Calculated properties

Formula & Symmetry & System & Theory & Remark & Result & experiment \\
\hline
ZnSnSb2 & I-42d & -2% isotropic strain within the (110) plane & HSEsol+SOC & - & calculated energy band gap 0.30 eV & unstrained ZnSnSb2 (chalcopyrite, I-42d): band gap 0.4 eV (298 K) \\
CuO & Cmce & relaxed from Cmce & LDA & - & electronic density of states near the Fermi level (within about 0.2 eV) 0.784 states/eV per atom & - \\
Bi3GaS3Te3 & Pm & +1.2% isotropic strain within the (001) plane & rev-vdW-DF2 & - & volume per atom 29.8 Å^3/atom & - \\
CsPbH & P21/m & - & r2SCAN & - & polycrystalline shear wave velocity 0.968 km/s; Debye temperature (elastic) 97.49 K & - \\
VCd3 & Pm-3m & lattice fixed to that of NbCd3 & r2SCAN & - & total magnetic moment per atom 0.75 μB/atom & - \\
COS & R3m & - & MACE-MPA-0+D3(BJ) (machine-learned potential) & - & volume per atom 23.2 Å^3/atom & - \\
Pb3In2Zn2P4 & P-3m1 & - & OFR2 & - & calculated energy band gap 0.00 eV & - \\
NpGa3 & Pm-3m & - & PBEsol & - & total magnetic moment per atom 0.00 μB/atom & - \\
scheelite-type SrMoO4 & - & - & HSE06 & - & calculated direct band gap 5.395 eV; direction-averaged hole mass m_h (harmonic mean) 2.575 m_e & - \\
Co2Ni3Pd3 & P2/m & - & PBEsol & - & volume per atom 12.1 Å^3/atom & - \\
Sc4RhAu2Ga & R-3m & - & AM05 & - & electronic density of states near the Fermi level (within about 0.2 eV) 0.688 states/eV per atom & - \\
HgZrF6 & P-31c & - & GLLB-SC & - & calculated direct band gap 6.853 eV & - \\
Sr2FeTaO6 & P4/mmm & - & PET-OMat-S (machine-learned potential) & without LO-TO splitting & ω_max(Γ) 749 cm-1 & - \\
CoNi2In & P4/mmm & - & PET-OMat-S (machine-learned potential) & without LO-TO splitting & ω_max(Γ) 234 cm-1 & - \\
CH3N3O2Se & P-1 & - & HSE06+D3(BJ) & - & calculated direct band gap 5.049 eV & - \\
δ-AuSn & P6_3/mmc & - & PET-OMat-S (machine-learned potential) & - & E_form -0.21 eV atom⁻¹ & formation enthalpy -30.8 kJ/mol (solution calorimetry) \\
In2AsSb & F-43m & - & PBEsol & - & volume per atom 31.4 Å^3/atom & - \\
Ti2VMoC4 & C2/m & - & r2SCAN & - & calculated energy band gap 0.00 eV & - \\
Hf2CoSi2 & C2/m & +3% isotropic strain within the (001) plane & PBEsol+DMFT & - & largest lasting magnetic moment of any d shell in the paramagnetic regime 0.206 μB; maximum instantaneous local moment of a d shell 1.391 μB; mass enhancement m*/m 1.191 & - \\
HfFeIr6 & Fm-3m & lattice fixed to that of HfTaIr6 & PBEsol & - & electronic density of states near the Fermi level (within about 0.2 eV) 1.081 states/eV per atom; spin polarization near E_F 36.28 %; highest spin magnetic moment among all atomic sites 2.666 μB & - \\
MgCeCu2 & P6_3/mmc & - & PBEsol & - & unit cell dimension a 4.555 angstrom; lattice constant c 8.290 angstrom; theoretical density 6.498 g/cm^3; mean NN distance 2.716 angstrom & a = 4.657, c = 8.654 Å (polycrystal, X-ray diffraction) \\
FeMg6Ge2 & P-62m & -3% isotropic strain within the (11-20) plane & HSE03 & - & electronic density of states near the Fermi level (within about 0.2 eV) 0.280 states/eV per atom; spin polarization near E_F -20.30 %; highest spin magnetic moment among all atomic sites 3.082 μB & - \\
WPd8 & I4/mmm & - & EAM (force field) & - & compression modulus 167 GPa & - \\
Ag3InAl2Se6 & I-4 & - & PBEsol & - & volume per atom 25.1 Å^3/atom & - \\
Zn2SeO & P-4m2 & - & r²SCAN+D3(BJ) & - & volume per atom 16.2 Å^3/atom & - \\
MgLiCuSiSTe3 & P1 & - & HSE06 & - & unit cell dimension a 5.981 angstrom; lattice parameter b 5.990 angstrom; lattice constant c 7.121 angstrom; theoretical density 4.264 g/cm^3; mean NN distance 2.389 angstrom & - \\
BiAsS3 & R3m & - & HSE06+D3 & - & theoretical density 5.444 g/cm^3; mean NN distance 2.618 angstrom; unit cell dimension a 3.787 angstrom; lattice constant c 28.00 angstrom; average distance from the S site to its first coordination shell 2.708 angstrom & - \\
CdPo & F-43m & - & LDA & - & volume per atom 36.6 Å^3/atom & volume 37.01 Å³/atom (diffraction) \\
Ga4Al2N5P & Cm & at 6 GPa & r²SCAN0 & - & optical absorption threshold at 10 per micron 5.002 eV; power reflection coefficient at 589 nm 15.46 %; n(589 nm) 2.296; extinction coefficient at 589 nm 0.000; n(193 nm) 3.056; extinction coefficient at 193 nm 0.585 & - \\
K2TeBr6 & I4/m & - & HSE06 & - & calculated direct band gap 3.138 eV; direction-averaged hole mass m_h (harmonic mean) 2.134 m_e & - \\
TaNbPt4 & P-3m1 & - & PET-OMat-S (machine-learned potential) & - & volume per atom 16.8 Å^3/atom & - \\
C6H16O4P2 & P-1 & - & rVV10 & - & average electron effective mass 1.12 m_e & - \\